DFT results

- TaNbRu [Fmmm]: r²SCAN+rVV10 density of electronic states g(E) within roughly 0.2 eV on either side of the Fermi level 0.929 states/eV per atom
- Ag₄AlIn₃Sc₄ [No. 44]: HISS volume 20.5 Å³/atom
- Br₅Li₃Tl₂ [No. 12], -0.5% (001) biaxial strain: PBEsol (remark: without LO-TO splitting) highest-frequency Γ mode without LO–TO splitting 347 cm-1
- O₇Si₂SnZr [No. 5]: PBEsol K0 119 GPa
- Ge₅SiW₃ [No. 5], applied [001]–[010] shear of +1.8%: HISS+SOC energy difference ΔE with respect to the unstrained lattice 1.740 meV atom⁻¹, shear component of the stress tensor 2.176 GPa
- CdSe [No. 225], -2.4% (110) biaxial strain: vdW-DF-cx density of electronic states g(E) within roughly 0.2 eV on either side of the Fermi level 0.268 states/eV per atom, ⟨vF⟩ 3.976 10⁵ m/s, energy difference ΔE with respect to the unstrained lattice 9.627 meV atom⁻¹, mean biaxial stress (tension positive) -2.957 GPa
- Al₃BN₂P₂ [No. 156]: PBEsol heat of formation -0.69 eV/atom
- Zr2Ti2SnSb [I4mm]: PBEsol density of electronic states g(E) within roughly 0.2 eV on either side of the Fermi level 0.832 states/eV per atom, arithmetic mean of the Voigt and Reuss shear moduli 55.85 GPa, aggregate Young's modulus Y (VRH) 145.5 GPa, C11 160.7 GPa, C12 108.8 GPa, C13 88.32 GPa
- Sr2NiAuP2 [P-6m2]: HISS theoretical electronic band gap 0.00 eV
- NaCl-type SZn: PET-MAD-S 1.6 (machine-learned potential) volume 16.2 Å³/atom [observed: SZn (8-layer polytype, P63mc): volume = 19.71 Å³/atom (diffraction)]
- S₃Se₃Ti₂V [No. 156]: HISS highest spin magnetic moment among all atomic sites 1.840 μ_B
- GaInS₃ [No. 36], -1.5% (010) biaxial strain: r²SCAN+D3(BJ) frequency of the lowest Γ-point optical mode (negative values denote imaginary frequencies) 41.87 cm-1
- As₂BaCaZn [No. 36]: HSE06 theoretical electronic band gap 1.12 eV
- CuPd₂Sn [No. 123]: LDA volume 14.6 Å³/atom
- CaNO₂Ta [No. 99]: MS0 (remark: doubtful) mh* (harmonic average over directions) 0.887 mₑ
- CuPd₂Pt₃ [No. 164]: r²SCAN+SOC density of electronic states g(E) within roughly 0.2 eV on either side of the Fermi level 1.353 states/eV per atom
- GeBiTe2Se [C2], -1% biaxial strain in the (001) plane: rVV10 theoretical electronic band gap 0.00 eV
- α-AlF₃ [No. 167]: DD-PBE0 theoretical electronic band gap 14.52 eV [observed: band gap = 11.0 eV (approximate value)]
- TiTe [Pnma]: LDA density of electronic states g(E) within roughly 0.4 eV on either side of the Fermi level 0.750 states/eV per atom
- Ag₆CaIn₂Sr₃ [No. 6]: GAM volume 29.1 Å³/atom
- KNa2P [Pmmn], -0.75% biaxial strain in the (001) plane: PBEsol volume 27.4 Å³/atom
- Ag2CdGeSe4 [I-42m], on the lattice of Ag2CdSnSe4: HISS theoretical direct band gap 1.134 eV
- WNi4 [I4/m], -2.4% uniaxial strain along [110]: r2SCAN density of electronic states g(E) within roughly 0.2 eV on either side of the Fermi level 0.892 states/eV per atom, energy difference ΔE with respect to the unstrained lattice 5.028 meV atom⁻¹, uniaxial stress σ (positive in tension) -5.670 GPa
- O₂Sn [No. 122]: r²SCAN0 theoretical electronic band gap 5.20 eV [observed: O2Sn (phase not stated): band gap = 3.6 eV (bulk, approximate)]
- Ba₂LaPt₃Sn₃ [No. 155]: HSE06 theoretical electronic band gap 0.00 eV
- Pt2Mo-type Ni₂V, (001)-plane biaxial strain: -2.4%, cell clamped out of plane: MEAM (force field) (remark: doubtful: it relaxed to a cell whose proportions differ from the given one's by over 8%) energy difference ΔE with respect to the unstrained lattice 21.81 meV atom⁻¹, mean biaxial stress (tension positive) -12.68 GPa
- AuCu₄La [No. 216]: HSE06 heat of formation -0.29 eV/atom
- AlSb [No. 205]: r2SCAN volume 27.0 Å³/atom [observed: AlSb (F-43m): volume = 28.86 Å³/atom (diffraction)]
- Al₃Pd₄ [No. 71]: EAM (force field) (remark: doubtful: it relaxed to a cell whose proportions differ from the given one's by over 8%) volume 15.5 Å³/atom
- CdZnHg2Se3Te [Cm]: PBEsol arithmetic mean of the Voigt and Reuss shear moduli 15.65 GPa, aggregate Young's modulus Y (VRH) 42.47 GPa, maximum phonon frequency at Γ (simulation cell) 191.5 cm-1, enthalpy of mixing ΔH_mix from the Cm end members CdZn₃Se₃Te and CdHg₃Se₃Te 9.106 meV atom⁻¹, Hill-averaged Poisson ratio 0.357, speed of sound (longitudinal, polycrystalline) 3.192 km s⁻¹
- AlInO₃ [No. 148]: SCAN mh* (harmonic average over directions) 2.197 mₑ
- CSe2 [Cmce]: HSE06+D3 theoretical direct band gap 3.283 eV